zinc gallium selenide (ZnGa2Se4) in P-42m; GW (G₀W₀@r²SCAN); calculated widest gap near the Fermi level: 2.239 eV; calculated gap between filled and empty levels: 2.239 eV; vs experimental value: ZnGa2Se4 (phase not stated): band gap = 2.2 eV (298 K, approximate; structure uncertain)
Na2B2Se7 in P-1; DD-r²SCANH; calculated widest gap near the Fermi level: 2.897 eV; calculated gap between filled and empty levels: 2.897 eV
CsBiO2 in C2/c, Pb substituting for Bi, 1 in 8; WC; calculated widest gap near the Fermi level: 1.825 eV; calculated gap between filled and empty levels: 0.336 eV
Ga5AlAs5Sb in Cm, neutral H at an interstitial site, 36-atom supercell; PBEsol; calculated widest gap near the Fermi level: 0.419 eV; calculated gap between filled and empty levels: 0.000 eV
K2H6CoP2O8 in C2/m, N-on-O substitution (2-fold site), 1/16 substitution; r²SCAN (remark: doubtful); calculated widest gap near the Fermi level: 1.050 eV
orthorhombic copper germanate, Se-on-Ge substitution, Se doping level: 12.5%; r²SCAN-L (remark: not the ground state); calculated widest gap near the Fermi level: 0.417 eV; calculated gap between filled and empty levels: 0.417 eV; vs experimental value: undoped CuGeO3 (Pmma): optical gap = 3.5 eV (roughly, at an unstated temperature, from the absorption edge)
2H-WSe2 in P63/mmc, Sb substituting for Se, 1 in 16; vdW-DF3-opt2; calculated widest gap near the Fermi level: 0.930 eV; calculated gap between filled and empty levels: 0.000 eV; vs experimental value: undoped WSe2 (P63/mmc): band gap = 1.2 eV (indirect)
Be2Ge2PAs3 in C2, Sn substituting for Ge, 1 in 8; LC-ωPBE; calculated widest gap near the Fermi level: 5.716 eV; calculated gap between filled and empty levels: 5.716 eV
orthorhombic calcium metagermanate perovskite, Sc-on-Ca substitution, 1/8 substitution; HSE06; calculated widest gap near the Fermi level: 3.729 eV; calculated gap between filled and empty levels: 0.000 eV
CrVO4-type PVO4 in Cmcm; HSE06 (remark: not the ground state); calculated widest gap near the Fermi level: 2.894 eV; calculated gap between filled and empty levels: 2.894 eV; largest spin moment on one atom: 1.886 μB; vs experimental value: ordered moment = 0.8 μB (for V, at 2 K, by neutron diffraction, on a powder)
CaZrGeO5 in P-1, Lu-on-Zr substitution (site 2 of 2), 1/4 substitution; r²SCAN+D3(BJ)-ATM; calculated widest gap near the Fermi level: 4.279 eV; calculated gap between filled and empty levels: 0.179 eV
LiAgGa2S4 in I-42m, Zn substituting for Ga, 1 in 8; PBEsol; calculated widest gap near the Fermi level: 1.437 eV; calculated gap between filled and empty levels: 0.000 eV
Al3PAsSb in C2221; HSE06; calculated widest gap near the Fermi level: 1.839 eV; calculated gap between filled and empty levels: 1.839 eV
ZnAl6SnN8 in P-42m, Ga substituting for Al (site 3 of 3), 1 in 12; v2-sregTM; calculated widest gap near the Fermi level: 1.983 eV; calculated gap between filled and empty levels: 1.983 eV
InGa5As4Sb2 in P3m1; r²SCAN0; calculated widest gap near the Fermi level: 1.043 eV; calculated gap between filled and empty levels: 1.043 eV
double perovskite Ba2LuSbO6, neutral Sb-on-Lu antisite defect, 40-atom supercell; HISS; calculated widest gap near the Fermi level: 3.761 eV; calculated gap between filled and empty levels: 3.761 eV